DFT results

| crystal | symmetry | system | method | remark | result | experiment |
|---|---|---|---|---|---|---|
| CaCN$_{2}$ (calcium cyanamide) | R-3m | neutral Ca self-interstitial, calculated in a cell of 32 atoms | HSE06 hybrid DFT | - | calculated largest eigenvalue gap in the neighborhood of the Fermi level 1.996 eV; calculated E$_{LUMO}$ − E$_{HOMO}$ 1.423 eV | - |
| wurtzite lithium bromide | - | - | PBE0 | - | calculated largest eigenvalue gap in the neighborhood of the Fermi level 6.895 eV; calculated E$_{LUMO}$ − E$_{HOMO}$ 6.895 eV | LiBr (rock salt, Fm-3m): band gap 7.6 eV (mostly low-temperature values) |
| Mg$_{2}$GaAl$_{3}$O$_{8}$ | R-3m | - | r²SCAN+rVV10 | - | calculated largest eigenvalue gap in the neighborhood of the Fermi level 5.335 eV; calculated E$_{LUMO}$ − E$_{HOMO}$ 5.335 eV | - |
| Ge$_{3}$Sn$_{2}$SiN$_{8}$ | Pm | - | HSE06@PBE | - | calculated largest eigenvalue gap in the neighborhood of the Fermi level 2.825 eV; calculated E$_{LUMO}$ − E$_{HOMO}$ 2.825 eV | - |
| ZnO (zinc oxide) | P4$_{2}$/mnm | Al incorporated on the Zn sublattice, 1 out of 16 | GGA-PBEsol | - | calculated largest eigenvalue gap in the neighborhood of the Fermi level 0.761 eV; calculated E$_{LUMO}$ − E$_{HOMO}$ 0.000 eV | undoped ZnO (phase not stated): band gap 3.37 eV (direct, bulk, approximate) |
| In$_{3}$GaSe$_{2}$S$_{2}$ | Pm | Cd incorporated on the Ga sublattice, 1 out of 4 | GGA-PBE | - | calculated largest eigenvalue gap in the neighborhood of the Fermi level 1.267 eV; calculated E$_{LUMO}$ − E$_{HOMO}$ 0.065 eV | - |
| CdHgPI | Pmm2 | - | GGA-PBEsol | - | calculated largest eigenvalue gap in the neighborhood of the Fermi level 1.007 eV; calculated E$_{LUMO}$ − E$_{HOMO}$ 1.007 eV | - |
| Y2ScInN4 | R3m | neutral In vacancy, 32-atom cell | GGA-PBEsol | doubtful: the moment doesn't fit the electron count, so bands are partly filled on this k-mesh | calculated largest eigenvalue gap in the neighborhood of the Fermi level 1.019 eV; calculated E$_{LUMO}$ − E$_{HOMO}$ 0.000 eV | - |
| Ge$_{3}$SiO$_{8}$ | Cmmm | Sb incorporated on the Ge sublattice (site 1 of 2), 1 out of 6 | optB88-vdW | doubtful | calculated largest eigenvalue gap in the neighborhood of the Fermi level 0.412 eV | - |
| InGaAl₂O₆ | Cm, #8 | neutral gallium-on-aluminum antisite (GaAl) (4-fold site), simulation box of 30 atoms | WC | - | calculated largest eigenvalue gap in the neighborhood of the Fermi level 2.257 eV; calculated E$_{LUMO}$ − E$_{HOMO}$ 2.257 eV | - |
| WS$_{2}$ (tungsten disulfide) | - | 2D slab | GGA-PBE | - | calculated largest eigenvalue gap in the neighborhood of the Fermi level 1.845 eV; calculated E$_{LUMO}$ − E$_{HOMO}$ 1.845 eV | - |
| β-Ge3N4 | P63/m | In substituting for Ge, 1 in 12 | GGA-PBE | doubtful | calculated largest eigenvalue gap in the neighborhood of the Fermi level 1.401 eV | - |
| GaAlO$_{3}$ | R32 | - | HSE03 | - | calculated largest eigenvalue gap in the neighborhood of the Fermi level 5.641 eV; calculated E$_{LUMO}$ − E$_{HOMO}$ 5.641 eV | GaAlO3 (alloy, R-3c): band gap 6.45 eV (film, XPS energy-loss onset) |
| cubic perovskite strontium titanate | - | La incorporated on the Sr sublattice, 25% La doping | DFT-LDA | - | calculated largest eigenvalue gap in the neighborhood of the Fermi level 2.080 eV; calculated E$_{LUMO}$ − E$_{HOMO}$ 0.000 eV | undoped SrTiO3 (perovskite, Pm-3m): band gap 3.3 eV |
| Mg3Cd3S5Se | P3m1 | - | LAK | - | calculated largest eigenvalue gap in the neighborhood of the Fermi level 1.485 eV; calculated E$_{LUMO}$ − E$_{HOMO}$ 1.485 eV | - |
| NaNO$_{3}$ (sodium nitrate) | R32 | P incorporated on the N sublattice, 1 out of 9 | PBE+D3 | - | calculated largest eigenvalue gap in the neighborhood of the Fermi level 2.844 eV; calculated E$_{LUMO}$ − E$_{HOMO}$ 2.844 eV | - |
| Cd$_{2}$ZnCl$_{6}$ | P-3m1 | Ga incorporated on the Cd sublattice, 25% Ga doping | HSE06 hybrid DFT | - | calculated largest eigenvalue gap in the neighborhood of the Fermi level 2.377 eV; calculated E$_{LUMO}$ − E$_{HOMO}$ 0.809 eV; total spin magnetic moment of the cell 0.983 μ_B; highest spin magnetic moment among all atomic sites 0.459 μ_B | - |
| B$_{6}$N$_{5}$P | Cm | S incorporated on the N sublattice (site 3 of 5), 1 out of 15 | GFN1-xTB (tight binding) | doubtful | calculated largest eigenvalue gap in the neighborhood of the Fermi level 1.416 eV | - |
| MgZnSi$_{2}$N$_{4}$ | Pc | neutral Si-site vacancy (site 2 of 2), calculated in a cell of 32 atoms | PBEsol+D3 | - | calculated largest eigenvalue gap in the neighborhood of the Fermi level 2.381 eV; calculated E$_{LUMO}$ − E$_{HOMO}$ 0.000 eV | - |
| Sb$_{2}$Se$_{2}$Te | - | neutral Se-site vacancy in a sheet, calculated in a cell of 35 atoms | DFT-LDA | - | calculated largest eigenvalue gap in the neighborhood of the Fermi level 0.421 eV; calculated E$_{LUMO}$ − E$_{HOMO}$ 0.421 eV | - |
| Mg$_{4}$S$_{2}$SeTe | Cmmm | neutral S-site vacancy, calculated in a cell of 32 atoms | GGA-PBEsol | - | calculated largest eigenvalue gap in the neighborhood of the Fermi level 0.586 eV; calculated E$_{LUMO}$ − E$_{HOMO}$ 0.028 eV | - |
| BaScO2I | Cmcm | neutral I vacancy, 30-atom cell | GGA-PBEsol | - | calculated largest eigenvalue gap in the neighborhood of the Fermi level 2.546 eV; calculated E$_{LUMO}$ − E$_{HOMO}$ 0.000 eV | - |
| GaAl$_{2}$N$_{3}$ | P6$_{3}$mc | Ge incorporated on the Ga sublattice, 1 out of 8 | GGA-PBE | - | calculated largest eigenvalue gap in the neighborhood of the Fermi level 2.556 eV; calculated E$_{LUMO}$ − E$_{HOMO}$ 0.000 eV | GaAl2N3 (alloy, P63mc): band gap 4.87 eV (film, optical transmittance and reflectance) |
| Ga$_{3}$Al$_{4}$P$_{2}$As$_{5}$ | Cm | Sn incorporated on the Al sublattice (site 1 of 4), 25% Sn doping | GGA-PBEsol | - | calculated largest eigenvalue gap in the neighborhood of the Fermi level 0.803 eV; calculated E$_{LUMO}$ − E$_{HOMO}$ 0.000 eV | - |
| NaLiNb$_{2}$O$_{6}$ | R3 | neutral antisite Na on the Li sublattice, calculated in a cell of 40 atoms | PBE0@PBE | - | calculated largest eigenvalue gap in the neighborhood of the Fermi level 5.745 eV; calculated E$_{LUMO}$ − E$_{HOMO}$ 5.745 eV | - |
| SiGe | Cm | - | r²SCAN+rVV10 | - | calculated largest eigenvalue gap in the neighborhood of the Fermi level 0.675 eV; calculated E$_{LUMO}$ − E$_{HOMO}$ 0.675 eV | Si0.5Ge0.5 (alloy, amorphous): optical gap 1.45 eV (film, hydrogenated a-Si,Ge:H, about 50 at.% Ge, glow discharge, Tauc plot) |
| GaAlSb2 | R3m | neutral Sb-on-Ga antisite, 28-atom cell | HSE06@PBE | doubtful: the k-mesh, or the interpolation on it, may be too coarse | calculated largest eigenvalue gap in the neighborhood of the Fermi level 0.561 eV; calculated E$_{LUMO}$ − E$_{HOMO}$ 0.561 eV | - |
| ScInSiGeO$_{7}$ | P1 | neutral O self-interstitial, calculated in a cell of 33 atoms | DFT-LDA | - | calculated largest eigenvalue gap in the neighborhood of the Fermi level 2.402 eV; calculated E$_{LUMO}$ − E$_{HOMO}$ 2.402 eV | - |
| InAl$_{5}$N$_{6}$ | P3m1 | Ge incorporated on the Al sublattice (site 1 of 5), 6.67% Ge doping | HSE06+D3(BJ) | doubtful: the moment doesn't fit the electron count, so bands are partly filled on this k-mesh | calculated largest eigenvalue gap in the neighborhood of the Fermi level 1.109 eV; calculated E$_{LUMO}$ − E$_{HOMO}$ 0.000 eV; total spin magnetic moment of the cell 0.556 μ_B; highest spin magnetic moment among all atomic sites 0.044 μ_B | - |
| rock-salt MgS | Fm-3m | P substituting for S, 1 in 27 | MS2 | - | calculated largest eigenvalue gap in the neighborhood of the Fermi level 2.646 eV; calculated E$_{LUMO}$ − E$_{HOMO}$ 0.000 eV | - |
| Ga$_{4}$Te$_{2}$SeS | P3m1 | Hg incorporated on the Ga sublattice (site 3 of 4), 6.25% Hg doping | HSE06 hybrid DFT | - | calculated largest eigenvalue gap in the neighborhood of the Fermi level 0.754 eV; calculated E$_{LUMO}$ − E$_{HOMO}$ 0.000 eV | - |
| BiSb$_{3}$Te$_{4}$Se$_{2}$ | - | neutral Sb-site vacancy (next to 3 Se and 3 Te) in a sheet, calculated in a cell of 20 atoms | HSEsol | - | calculated largest eigenvalue gap in the neighborhood of the Fermi level 0.865 eV; calculated E$_{LUMO}$ − E$_{HOMO}$ 0.000 eV | - |